Computed values

Ta3Te4S2, two-dimensional structure
functional: PET-MAD-S 1.6 (machine-learned potential)
formation enthalpy: -0.66 eV per atom

germanium monosulfide (GeS) (space group R3m, no. 160)
functional: PBEsol
cell parameter a: 3.759 Å
c-axis lattice parameter: 9.406 Å
ρ: 4.532 g/cm^3
mean NN distance: 2.565 Å
shortest interatomic distance d_min: 2.565 Å
expt.: GeS (amorphous): density = 3.31 g/cm³

indium(III) arsenide (InAs) (space group Pa-3, no. 205), (0 0 1) surface plane, 11.1 Å thick film
functional: WC
ionisation energy: 4.71 eV
expt.: InAs (F-43m): ionisation energy = 5.42 eV

ordered WS0.5Se1.5 (space group P-1, no. 2), neutral S-site vacancy, 24-atom cell, chemical potentials of the pure elements
functional: r2SCAN
remark: doubtful: it includes the strain energy of another functional's geometry
defect formation enthalpy ΔHf: 3.44 eV

PdNi3, (111)-oriented film, ≈8 Å thick, Ni → Cu substitution at the outermost Ni sites
functional: PBE
E_vac − EF: 4.88 eV

La2Co2O3Se2 (space group I4/mmm), (100) surface, 6.0 Å film
functional: PBEsol
remark: not the ground state
total magnetic moment per atom: 0.44 Bohr magnetons per atom

AgBa2Si3 (space group Fddd, no. 70), Ga substituting for Si (site 2 of 2), 1 out of 12
functional: PET-OMat-S (machine-learned potential)
substitution energy: 0.08 eV

FeNi3 (space group I4/mmm, no. 139)
functional: PBEsol
volume per atom: 10.6 Å^3/atom
expt.: FeNi3 (Pm-3m): volume = 11.14 Å³/atom (diffraction)

InGaPAs (space group Cm)
functional: HSE06@PBE
computed lowest direct bandgap: 0.720 eV

ZrSiO4 (space group P2)
functional: PBEsol
formation enthalpy: -3.02 eV per atom
expt.: ZrSiO4 (phase not stated): formation enthalpy = -2033.4 kJ/mol (298 K)

AlSc3(0001) slab (space group P63/mmc, no. 194), 5.0 Å thick film
functional: r2SCAN
γ_surf: 1.36 J/m^2

cubic Heusler GaMn3, Ti substituting for Mn (next to 8 Mn), 1 out of 24
functional: PBE
remark: not the ground state; doubtful
DOS near EF (about ±0.4 eV): 1.148 states/eV per atom
spin polarization near the Fermi level: -4.82 %
cell spin magnetic moment: 30.73 μB
highest spin magnetic moment among all atomic sites: 1.442 μB

HgCd2SeTe2(0 1 0) slab (space group Imm2, no. 44), 6.9 Å thick film
functional: LDA
remark: doubtful: it includes the strain energy of another functional's geometry
γ_surf: 0.39 J/m^2

Sn2Ni3Cu(0 0 1) slab (space group Immm, no. 71), 6.4 Å thick film
functional: PBE
DOS near EF (about ±0.2 eV): 0.891 states/eV per atom

beta-tin(1 1 0) slab (space group I41/amd, no. 141), 8.4 Å thick film
functional: PBE
mean NN distance: 3.008 Å
film thickness measured between the outermost atomic centers: 6.282 Å
shortest interatomic distance d_min: 3.008 Å

NiPtSi2(0 1 0) slab (space group Pmc21, no. 26), 17.6 Å thick film
functional: PBE
density of states at the Fermi level: 0.499 states/eV per atom